We ran vdW-DF-cx on spinel zinc chromite and found that its elastic constant C33 is 258 GPa, its elastic constant C44 is 68.5 GPa and its elastic constant C66 is 68.5 GPa.

When strontium metagermanate (SrGeO3) in #221 is calculated with vdW-DF2, the elastic constant C33 is 236 GPa, the elastic constant C44 is 124 GPa and the elastic constant C66 is 124 GPa.

When Cd (P63/mmc) is measured, the C33 is 51.4 GPa (single crystal, 298 K), the C44 is 18.5 GPa (hexagonal, single crystal, 293 K, isothermal) and the C66 is 36.5 GPa (hexagonal, single crystal). We ran optB86b-vdW on hcp elemental cadmium and found that its elastic constant C33 is 50.6 GPa, its elastic constant C44 is 14.1 GPa and its elastic constant C66 is 24.1 GPa.

Experimentally, PbMoO4 (I41/a) has a C33 of 91.7 GPa (experiment of Coquin 1971), a C44 of 26.4 GPa (single crystal, 293 K) and a C66 of 35.4 GPa (experiment of Gabrielyan 1975). When scheelite-type lead molybdenum oxide is calculated with BEEF-vdW, the elastic constant C33 is 79.7 GPa, the elastic constant C44 is 22.8 GPa and the elastic constant C66 is 30.9 GPa.

When α-dibismuth triselenide is calculated with rev-vdW-DF2, the elastic constant C33 is 38.0 GPa, the elastic constant C44 is 23.2 GPa and the elastic constant C66 is 29.5 GPa.

When lanthanum(III) phosphate (LaPO4) in #14 is calculated with RPBE, the elastic constant C33 is 102 GPa, the elastic constant C44 is 37.6 GPa and the elastic constant C66 is 40.7 GPa.

When manganese bismuth telluride (Bi2MnTe4) in #166 is calculated with SCAN, the elastic constant C33 is 24.6 GPa, the elastic constant C44 is 13.7 GPa and the elastic constant C66 is 21.2 GPa.

When zinc-blende cadmium monosulfide is calculated with rev-vdW-DF2, the elastic constant C33 is 68.7 GPa, the elastic constant C44 is 24.4 GPa and the elastic constant C66 is 24.4 GPa.